First-principles data

Compound, Space group, Case, experiment, Functional, Remark, Result
LiAgTa2O6, R3, "neutral Ag-on-Li antisite, 40-atom cell, from the pure elements", -, PBEsol, -, defect formation enthalpy ΔHf 3.72 eV
MgO, Fm-3m, -, "band gap 7.67 eV (ground-state structure, not zinc-blende; at Γ)", HSEsol, -, computed band gap 6.41 eV
Zr4WC5, R-3m, -, -, WC, -, electronic density of states near the Fermi level (within about 0.4 eV) 0.241 states/eV per atom
Ga3P2As, I-4m2, -, -, LDA, -, cell length a 3.866 Å; lattice parameter c 16.39 Å
zinc blende InP, F-43m, "(110) slab, film thickness 6.2 Å", "ionisation energy 5.69 eV ((110) face, photoelectric threshold)", r2SCAN, -, ionization energy 5.40 eV
pyrite-type NiS2, -, "(001) slab, film thickness 5.5 Å", -, PBE, doubtful: it includes the strain energy of another functional's geometry, surface energy γ 0.11 J m⁻²
ordered W0.5Mo0.5STe, P-6m2, "neutral vacancy on the S sublattice, 24 atoms per supercell", -, PBE+D3(BJ), doubtful, net spin magnetization integrated over the cell 0.272 Bohr magnetons; highest spin moment of any atom 0.071 Bohr magnetons
Cr2SbBr2I, Pmm2, -, -, LDA, -, near-EF spin polarization 84.45 %; highest spin moment of any atom 3.719 Bohr magnetons
chalcopyrite-type NaPN2, -, "(110) slab, film thickness 7.0 Å", -, HSE06+D3(BJ)-ATM, -, computed band gap 4.31 eV
CuIr, R-3m, -, -, r2SCAN, -, electronic density of states near the Fermi level (within about 0.4 eV) 0.961 states/eV per atom
V5Si3, P63/mcm, "Mo replacing vanadium (8-fold site), site fraction 1/20", -, PBEsol, doubtful, net spin magnetization integrated over the cell 0.224 Bohr magnetons
cubic SrF2, Fm-3m, "(111) slab, film thickness 6.7 Å", "SrF2 (Fm-3m): ionisation energy 10.96 eV (printed as work function, counted from valence band top)", PBE+D4, -, ionization energy 7.69 eV